Computed values

trigonal Y3SbBi2 [#164]; PBEsol; V/N 29.7 Å³ per atom
rhombohedral Zn2HfTiO6 [#146]; r2SCAN+rVV10; V/N 10.8 Å³ per atom
orthorhombic CaMgRh2N2 [#69]; HISS; V/N 14.3 Å³ per atom
InNiSn [F-43m]; BLYP; V/N 21.7 Å³ per atom
cubic Al3Si [#221]; r2SCAN; V/N 15.4 Å³ per atom
La2Ga2AlAs5 [I-4m2]; r2SCAN; V/N 28.8 Å³ per atom
CoSi2Al6 [P-62m]; LDA; V/N 14.9 Å³ per atom
rhombohedral B4P2AsSb [#160]; OFR2; V/N 13.8 Å³ per atom
hexagonal BaGe2Sn3 [#191]; optB88-vdW; V/N 30.0 Å³ per atom
monoclinic Cu2Sc2STe3 [#5], +1% biaxial strain in the (100) plane; HSE06; V/N 23.8 Å³ per atom
rhombohedral Mg3Pb4S7 [#166], +2.25% uniaxial strain along [0001]; PET-MAD-S 1.6 (machine-learned potential); V/N 22.8 Å³ per atom
CaMgGe2Al [I-4m2]; MACE-MPA-0 (machine-learned potential); V/N 21.5 Å³ per atom
cubic PdAuIn2 [#225]; PET-OMAD-S (machine-learned potential); V/N 18.3 Å³ per atom
NaCl-type BaO; PET-OMat-S (machine-learned potential); V/N 22.1 Å³ per atom
orthorhombic SiSn [#51], at 4 GPa; HSE06; V/N 25.4 Å³ per atom
Sc2HfSe4 [Cmmm]; r2SCAN; V/N 22.5 Å³ per atom
tetragonal Pt3Pd [#139], -1.5% biaxial strain in the (001) plane; HSE06; V/N 14.9 Å³ per atom
wurtzite BP, -1.6% uniaxial strain along [11-20]; r2SCAN; V/N 11.5 Å³ per atom; vs experiment: unstrained BP (F-43m): volume 11.77 Å³/atom (diffraction)
orthorhombic SnSi3 [#31]; PBEsol; V/N 23.2 Å³ per atom
tetragonal Au2BrI [#101]; rVV10; V/N 30.5 Å³ per atom
MgSn3 [I4/mmm]; rev-vdW-DF2; V/N 25.9 Å³ per atom
cubic CsNa2As [#225]; r2SCAN; V/N 28.5 Å³ per atom
4H-SiC [#186], at 10 GPa; PET-OMAD-S (machine-learned potential); V/N 9.9 Å³ per atom; vs experiment: SiC (24-layer polytype, R3m) at ambient pressure: volume 10.37 Å³/atom (diffraction)
Ge4STe3 [C2/m]; r2SCAN; V/N 24.8 Å³ per atom